DFT results

Formula & Symmetry & Case & Theory & Remark & Result & expt. \\
\hline
CH$_{4}$ & I$\bar{4}$3m & at 2 GPa & HSE06+D3 & - & computed direct band gap 9.880 eV & - \\
RuRhCdSn & F$\bar{4}$3m & - & r2SCAN & - & lowest optical phonon frequency at Γ (imaginary shown as negative) 160.1 cm-1 & - \\
AuAg4In & P3m1 & - & OFR2 & - & ΔE$_{f}$ 0.02 eV/atom & - \\
HfIrCu & Cmcm & - & PBEsol & without LO-TO splitting & ω$_{max}$(Γ) 240 cm-1 & - \\
NaHf$_{2}$N$_{3}$ & P$\bar{3}$m1 & (0001) plane strained biaxially by +1%, remaining dimensions unchanged & BLYP & - & strain energy per atom 3.269 meV per atom; average of the two in-plane principal stresses (tension taken as positive) 4.411 GPa & - \\
CuFe$_{2}$IO$_{6}$ & R3 & - & HISS & without LO-TO splitting & ω$_{max}$(Γ) 755 cm-1 & - \\
Pb$_{2}$TiNbO$_{6}$ & P4/mmm & under biaxial strain of +2% in the (001) plane & r2SCAN & - & ε$_{⊥}$ (normal to the (001) plane) -1.358 % & - \\
W$_{5}$Ag & Cmmm & under biaxial strain of +1% in the (001) plane & PBEsol & - & electronic density of states near the Fermi level (within about 0.2 eV) 0.923 states/eV per atom; strain energy per atom 4.584 meV per atom; average of the two in-plane principal stresses (tension taken as positive) 4.325 GPa & - \\
Ta6AgPd3 & Amm2 & on the lattice of Ta6AgAu3 & HSEsol+SOC & - & electronic density of states near the Fermi level (within about 0.2 eV) 0.511 states/eV per atom & - \\
LuPO$_{4}$ & P4/nbm & - & MACE-MPA-0+D3(BJ) (machine-learned potential) & - & ΔE$_{f}$ -3.14 eV/atom & LuPO4 (I41/amd): formation enthalpy = -1956 kJ/mol, or -3.378 eV/atom (powder, 298.15 K, oxide-melt solution calorimetry) \\
Sr$_{3}$VPO$_{8}$ & R3m & - & HSE06 & - & V/N 13.5 A^3/atom & - \\
Y2GeMoO8 & I-4 & - & r2SCAN & without LO-TO splitting & ω$_{max}$(Γ) 882 cm-1 & - \\
ZnGeO$_{3}$ & Amm2 & - & r2SCAN & - & static relative permittivity 6.5 & - \\
Nb$_{5}$Ni & Cmmm & at 5 GPa & r2SCAN & - & V/N 16.3 A^3/atom & Nb5Ni (Fd-3m) at ambient pressure: volume = 16.44 Å³/atom (diffraction) \\
chalcopyrite MgSnP$_{2}$ & - & - & r²SCAN+D3(BJ)-ATM & - & computed direct band gap 1.827 eV & - \\
TiZn$_{2}$Si & P4/mmm & under biaxial strain of +1% in the (001) plane & HSE06 & - & V/N 14.4 A^3/atom & - \\
SrScAl$_{2}$ & Amm2 & - & PBEsol & - & density 3.142 g cm⁻³; nearest-neighbor distance averaged over all atoms 2.874 angstrom; unit-cell parameter a 4.445 angstrom; lattice parameter b 3.534 angstrom; lattice constant c 12.55 angstrom; average Sc-site bond length (6 nearest neighbors) 2.945 angstrom & - \\
Cs$_{2}$TeCl$_{4}$IBr & I4mm & - & r2SCAN & - & V/N 36.3 A^3/atom & - \\
Ga$_{2}$B$_{2}$As$_{2}$PSb & P2 & - & r2SCAN & - & lowest optical phonon frequency at Γ (imaginary shown as negative) 98.90 cm-1 & - \\
CsAgPbF6 & P312 & - & PBEsol & doubtful & ε$_{∞}$ (isotropic average) 2.383; polarization-averaged long-wavelength refractive index 1.544 & - \\
ScBr$_{2}$I & C2/m & - & vdW-DF2 & - & reciprocal of the direction-averaged inverse hole effective mass 0.788 m_e & - \\
Zr$_{2}$Nb$_{2}$CO$_{3}$ & Cmmm & - & PBEsol & - & lowest optical phonon frequency at Γ (imaginary shown as negative) -233.1 cm-1 & - \\
PtCuAgZn & P4mm & - & r2SCAN & - & product of resistivity and electron mean free path in the ab plane 10.36 10⁻¹⁶ Ω m²; ρλ along the c-axis 10.45 10⁻¹⁶ Ω m² & - \\
InGa5BP7 & R3m & on the lattice of InGa5BAs7 & HSE12s & - & computed direct band gap 0.610 eV & - \\